Simulation summary

DFT (PBEsol) run on GaNi₂As (Pmc2₁, orthorhombic) (remark: doubtful: it includes the strain energy of another functional's geometry) finished: energy of formation = -0.32 eV per atom
DFT (PBEsol) run on PbGe2Si3C3Sn3 (Cm) (remark: doubtful: it includes the strain energy of another functional's geometry) finished: energy of formation = 0.51 eV per atom
DFT-LDA run on K2MnV2O7 (P-421m) (remark: doubtful: it includes the strain energy of another functional's geometry) finished: energy of formation = -2.43 eV per atom
r2SCAN meta-GGA run on ordered Hf₀.₅Zr₀.₅WSi₂ (Pm, monoclinic) finished: energy of formation = -0.38 eV per atom
PET-OMAD-S (machine-learned potential) run on ordered GeS₁.₅Se₀.₅ (R-3m, rhombohedral) finished: energy of formation = -0.25 eV per atom
DFT (PBE) run on Ti4Ta2MoWSi8 (Amm2) (remark: doubtful: it includes the strain energy of another functional's geometry) finished: energy of formation = -0.35 eV per atom
DFT (PBEsol) run on GaAlPbO₄ (Cc, monoclinic) finished: energy of formation = -2.13 eV per atom
LAK run on Ge₂Sb₂Te₅ (P-1, triclinic) (remark: doubtful: it includes the strain energy of another functional's geometry) finished: energy of formation = 0.11 eV per atom [expt.: Ge2Sb2Te5 (layered tetradymite-like, P-3m1): formation enthalpy -96.16 kJ/mol, or -0.1107 eV/atom (298 K, silver-saturated, extrapolated from 455-505 K, EMF of galvanic cells)]
DFT (PBEsol) run on SrEuAsI (R3m, rhombohedral) finished: energy of formation = -1.52 eV per atom
DFT-LDA run on Au₃Cu₃Ni₂ (P2/m, monoclinic) finished: energy of formation = 0.02 eV per atom
r2SCAN meta-GGA run on scheelite-type PbWO4 (I41/a) (remark: doubtful: it includes the strain energy of another functional's geometry) finished: energy of formation = -2.09 eV per atom [expt.: formation enthalpy -1121 kJ/mol, or -1.937 eV/atom (298 K, Kubaschewski's thermochemical tables)]
PBE+D3(BJ) run on SbInSe2Te (Cm) finished: energy of formation = -0.31 eV per atom